DFT results

| Formula | Space group | System | Theory | Remark | Result | experiment |
|---|---|---|---|---|---|---|
| RbK2LaBr6 | R3 | neutral La vacancy, 40-atom cell | RS-DDH | doubtful | calculated widest gap near the Fermi level 3.748 eV | - |
| trigonal SnCa2Te3 | P-3m1, #164 | (11-20)-oriented surface, 6.7 Å film | PET-OMAD-S (machine-learned potential) | - | surface energy 0.62 J/m2 | - |
| triclinic SbPbF7 | P-1, #2 | - | DD-r2SCANH | - | calculated widest gap near the Fermi level 7.587 eV; calculated gap between filled and empty levels 7.587 eV | - |
| cubic perovskite ZrBaO3 | - | phosphorus substitutional on oxygen (P(O)), 8.33% P | HSE06 | - | calculated widest gap near the Fermi level 2.142 eV; calculated gap between filled and empty levels 0.635 eV; net spin moment of the cell 1 μB; largest spin moment on one atom 0.333 μB | undoped ZrBaO3 (Pm-3m): band gap 4.93 eV (powder, diffuse reflectance) |
| trigonal InPbCsCl6 | P312, #149 | aluminum substitutional on lead (Al(Pb)), 1 in 6 | HSE06 | - | calculated widest gap near the Fermi level 3.474 eV; net spin moment of the cell 1 μB; largest spin moment on one atom 0.115 μB | - |
| monoclinic Ir6Ti6Zr5Y | Cm, #8 | middle pair | vdW-DF2 | doubtful: it includes the strain energy of another functional's geometry | interaction energy of the pair (negative for attraction) -0.024 eV | - |
| hexagonal Ni2Y2Te | P-6m2, #187 | (11-20)-oriented surface, 8.0 Å film | HSE03 | - | work function 3.56 eV | - |
| W4STe7 | P1 | Ta substituting for W (site 1 of 4), 1 in 8 | r2SCAN+rVV10 | - | lattice constant a 3.516 Å; lattice constant b 6.084 Å; lattice constant c 14.41 Å; mean distance from the doped site to its 6 nearest neighbours 2.703 Å; change in volume per atom 0.407 % | - |
| cubic PtRhGe | F-43m, #216 | (110)-oriented surface, 4.1 Å film | r²SCAN | - | density of states within about 0.2 eV of the Fermi level 0.983 states/eV per atom | - |
| Sr3Ir2Ga4 | C2/m | (010) surface, 4.5 Å film | HSE12s | - | calculated band gap 0.00 eV | - |
| tetragonal Sr4SbTe2Cl | I4/mmm, #139 | (100)-oriented surface, 6.5 Å film | HSE06 | - | mean distance to the nearest neighbour 3.188 Å; distance between the film's outermost nuclei 3.832 Å; shortest distance between two atoms 3.065 Å | - |
| orthorhombic Cr3V | Cmcm, #63 | neutral vanadium vacancy (Vac(V)), 32-atom cell | r²SCAN | - | density of states within about 0.4 eV of the Fermi level 0.708 states/eV per atom | - |
| trigonal AlGa5As3Sb3 | P3m1, #156 | - | r²SCAN | - | lattice constant a 4.168 Å; lattice constant c 20.67 Å | - |
| hexagonal Ti4SbN2S | P-6m2, #187 | - | r²SCAN | - | lattice constant a 3.226 Å; lattice constant c 11.81 Å | - |
| cubic Sn4Cu4Pt3NiSc4 | P-43m, #215 | - | r²SCAN | - | volume 16.7 Å³/atom | - |
| orthorhombic Al6CuTi | Cmmm, #65 | neutral copper antisite on the titanium site (Cu(Ti)), 32-atom cell | r2SCAN+rVV10 | - | density of states within about 0.4 eV of the Fermi level 0.366 states/eV per atom | - |
| tetragonal Zn2HgSSe2 | I-4m2, #119 | (100)-oriented surface, 6.0 Å film | HSE06 | - | ionization energy 5.94 eV | - |
| double perovskite Sr2AlTaO6 | Fm-3m | Cr substituting for Ta, 1 in 4 | PBEsol | doubtful | calculated widest gap near the Fermi level 1.591 eV | - |
| tetragonal Al5Ni | I4/mcm, #140 | neutral nickel vacancy (V(Ni)), 48-atom cell | r²SCAN | - | density of states within about 0.4 eV of the Fermi level 0.289 states/eV per atom | - |
| monoclinic Zn2Ge2TeSe | Pm, #6 | - | WC | - | density of states within about 0.4 eV of the Fermi level 0.364 states/eV per atom; energy of mixing from ZnGeTe and ZnGeSe in the P3m1 structure 9.258 meV/atom | - |
| W | Pm-3n | - | PBEsol | - | density of states within about 0.4 eV of the Fermi level 0.440 states/eV per atom | - |
| orthorhombic SnHfGe2O8 | Imm2, #44 | - | r²SCAN | - | formation energy -2.24 eV/atom | - |
| Rb2K2OBr2 | I4/mmm | - | PBEsol | - | elastic constant C33 31.06 GPa; elastic constant C44 4.71 GPa; Poisson's ratio (Hill average) 0.280; longitudinal speed of sound in a polycrystal 2.971 km/s; transverse speed of sound in a polycrystal 1.642 km/s; elastic Debye temperature 170.8 K | - |
| SiBiTe3 | R-3 | sheet, 3 layers | HSE06+D3 | - | cleavage energy 0.21 J/m2 | - |